{"formula": "tetragonal Ti₃Pt₄", "sg": "I4/mmm, No. 139", "case": "+1.6% uniaxial deformation along [100], cell otherwise fixed", "xc": "BEEF-vdW", "near-Fermi-level density of states (DOS, window half-width ≈ 0.2 eV) [states/eV per atom]": 0.859, "strain energy [meV atom⁻¹]": 2.193, "axial stress under uniaxial loading (tensile positive) [GPa]": 3.060}
{"formula": "LaScAg2F8", "sg": "I4/mmm", "xc": "SOGGA11-X", "calculated bandgap energy [eV]": 6.8}
{"formula": "orthorhombic TaNbSi", "sg": "Fmmm, No. 69", "xc": "PBEsol+DMFT", "largest long-lived d-shell local moment in the paramagnetic state [Bohr magnetons]": 0.060, "max. instantaneous d moment [Bohr magnetons]": 1.726, "quasiparticle mass enhancement 1/Z": 1.053}
{"formula": "Ca3Zn", "sg": "P-6m2", "xc": "BEEF-vdW", "heat of formation [eV/atom]": -0.1}
{"formula": "rhombohedral cesium hexafluorobromate(V)", "sg": "R-3m, No. 166", "measured": "CsBrF6 (R-3): volume 17.48 Å³/atom (diffraction)", "xc": "PBEsol", "cell volume per atom [Å³ per atom]": 19}
{"formula": "orthorhombic tin triphosphide", "sg": "Pmm2, No. 25", "xc": "HSE06", "remark": "without LO-TO splitting", "maximum zone-center phonon frequency (no LO-TO splitting) [cm-1]": 397}
{"formula": "monoclinic Cs₅F₄Cl", "sg": "C2/m, No. 12", "xc": "r²SCAN", "shortest F nearest-neighbour distance [Å]": 2.943, "distance from F to its farthest first-shell neighbor [Å]": 3.349}
{"formula": "rhombohedral Mg₂LaNbO₆", "sg": "R3, No. 146", "xc": "r2SCAN50", "calculated bandgap energy [eV]": 8.6}
{"formula": "YHfNO2", "sg": "I212121", "xc": "HSE06", "crystal density [g/cc]": 8.064, "⟨dNN⟩ [Å]": 2.127, "unit-cell parameter a [Å]": 5.618, "lattice parameter b [Å]": 5.741, "c-axis lattice parameter [Å]": 8.003, "mean Y-site bond distance (CN = 5) [Å]": 2.326}
{"formula": "monoclinic Zr₄CuPd₃Al₄", "sg": "P2/m, No. 10", "xc": "PBEsol", "near-Fermi-level density of states (DOS, window half-width ≈ 0.4 eV) [states/eV per atom]": 0.919, "spin polarisation near the Fermi level [%]": 4.09, "G_VRH [GPa]": 73.61, "Young's modulus (Voigt–Reuss–Hill average) [GPa]": 188.7, "highest Gamma-point phonon wavenumber of the calculated cell [cm-1]": 438.2, "highest spin moment of any atom [Bohr magnetons]": 0.278}
{"formula": "indium monoantimonide-I", "case": "(111) in-plane biaxial strain of +4.5%, no out-of-plane cell relaxation", "xc": "PET-OMat-S (machine-learned potential)", "strain energy [meV atom⁻¹]": 35.62, "⟨σ∥⟩ (tension positive) [GPa]": 3.179}
{"formula": "orthorhombic Mn₂SnS₄", "sg": "Cmmm, No. 65", "case": "strained +0.75% in shear between [010] and [100]", "xc": "MACE-MPA-0 (machine-learned potential)", "remark": "without LO-TO splitting", "maximum zone-center phonon frequency (no LO-TO splitting) [cm-1]": 282}